DFT results

NbSn3S2Se6 [P2/m]
functional: r2SCAN+rVV10
volume: 25.0 Å^3/atom

ordered HfSe1.75Te0.25 [P3m1]
functional: HSE06+D3(BJ)
volume: 24.2 Å^3/atom

NiIn2S4 [I-4]
functional: DFT-PBEsol
volume: 22.4 Å^3/atom

NbPt2Co [P4/mmm]
functional: DFT (LDA)
volume: 13.9 Å^3/atom

rhombohedral Bi, -1% (10-10) biaxial strain
functional: WC
volume: 34.3 Å^3/atom
experimental value: unstrained Bi (R-3m): volume = 35.38 Å³/atom (diffraction)

CsKMgPb [Ama2]
functional: PET-OMAD-S (machine-learned potential)
volume: 43.1 Å^3/atom

InBN2 [P3m1]
functional: DFT-PBEsol
volume: 10.4 Å^3/atom

BeCu2SnSe4 [Aem2]
functional: PET-OMat-S (machine-learned potential)
volume: 22.3 Å^3/atom

Zr8Co3Cu [C222]
functional: EAM (force field)
volume: 18.1 Å^3/atom

Ba3Mg2Cu2As4 [P-3m1]
functional: PET-OMAD-S (machine-learned potential)
volume: 25.2 Å^3/atom

ordered Mo3Sn0.5Si0.5 [P4/mmm]
functional: DFT-PBEsol
volume: 15.4 Å^3/atom

C3H3BrN2O3 [P2_1/m], -1% (001) biaxial strain
functional: r2SCAN+D3(BJ)
volume: 11.6 Å^3/atom

CdZn6Se7 [R3m], +1.5% (0001) biaxial strain
functional: Stillinger-Weber (force field)
volume: 23.9 Å^3/atom

ordered CdS0.25Se0.5Te0.25 [P-4m2]
functional: DFT-r2SCAN
volume: 29.5 Å^3/atom

C2F3N [P2_1/c], external pressure of 1.5 GPa
functional: r2SCAN+rVV10+SOC
volume: 12.4 Å^3/atom

ZrCoSi [Pnma], +3% (100) biaxial strain
functional: DFT-PBEsol
volume: 14.9 Å^3/atom

Fe5Pt3 [I4/mmm]
functional: DFT-PBEsol
volume: 13.0 Å^3/atom

CoNiCu [P3m1], at 12 GPa
functional: rSCAN
volume: 10.4 Å^3/atom

HfAlN [P4/nmm]
functional: DFT (LDA)
volume: 13.0 Å^3/atom

Zr2TiV6Mn3 [Immm], +0.5% uniaxial strain along [001]
functional: DFT-PBEsol
volume: 13.8 Å^3/atom

thiourea (CH4N2S) [Pnma], at 2 GPa
functional: r2SCAN+D3(BJ)
volume: 9.3 Å^3/atom
experimental value: CH4N2S (Pnma) at ambient pressure: volume = 11.27 Å³/atom (diffraction)

monoclinic Ba2BiTaO6, -1.5% (010) biaxial strain
functional: DFT-PBEsol
volume: 15.3 Å^3/atom

Co2CuIn [P4/mmm]
functional: DFT-r2SCAN
volume: 13.6 Å^3/atom

Pd3SeS5 [R3], -2% biaxial strain in the (0001) plane
functional: r2SCAN+D3(BJ)
volume: 17.9 Å^3/atom

La4PdAg3 [Pmm2]
functional: DFT-r2SCAN
volume: 28.0 Å^3/atom

Ca6SiGe5 [C2]
functional: DFT-r2SCAN
volume: 24.5 Å^3/atom

La6IrO12 [R-3], +2% (0001) biaxial strain
functional: DFT-r2SCAN
volume: 16.4 Å^3/atom

TiMo3Se5Te3 [Cm], +0.75% (100) biaxial strain
functional: r2SCAN+D3(BJ)
volume: 22.9 Å^3/atom

WMo2Se6 [P-6m2], +1.5% biaxial strain in the (0001) plane
functional: PET-OMAD-S+D3(BJ) (machine-learned potential)
volume: 19.7 Å^3/atom

ordered TiS1.5Te0.5 [P3m1], external pressure of 4 GPa
functional: r2SCAN+D3(BJ)
volume: 19.3 Å^3/atom

CdInPS [R3m]
functional: PET-OMAD-S (machine-learned potential)
volume: 25.1 Å^3/atom

PdV2Se6 [C2/m]
functional: r2SCAN+D3(BJ)
volume: 19.8 Å^3/atom